SiGe9 (I-4m2), +1.6% uniaxial strain along [110] by PET-OMAD-S (machine-learned potential) => average volume per atom 23 Å³ per atom
BaLaAuS2Se (Cmcm) by hybrid DFT (HSE06) => average volume per atom 27 Å³ per atom
Sn3Si2C3 (Fmm2) by BEEF-vdW => average volume per atom 18 Å³ per atom
NbAsS (Immm) by TM => average volume per atom 17 Å³ per atom
Au2Br3Cl (Pm) by rev-vdW-DF2 => average volume per atom 28 Å³ per atom
CuAl3As2Se2 (P-4m2) by DFT (r2SCAN) => average volume per atom 22 Å³ per atom
Zn4SSeTe2 (P3m1) by DFT-PBEsol => average volume per atom 24 Å³ per atom
Ca2Pd3Zn (R-3m) by MACE-MPA-0 (machine-learned potential) => average volume per atom 19 Å³ per atom
Rb2NaAlCl6 (Fm-3m) by PET-OMat-S+D3(BJ) (machine-learned potential) => average volume per atom 26 Å³ per atom
L11 PdPt by vdW-DF-cx => average volume per atom 15 Å³ per atom
MgMnPt2 (Pmmm), +0.75% uniaxial strain along [110] by DFT (r2SCAN) => average volume per atom 15 Å³ per atom
rhombohedral sulphur by HSE06+D3 => average volume per atom 26 Å³ per atom; vs measured: volume 23.56 Å³/atom (183 K, diffraction)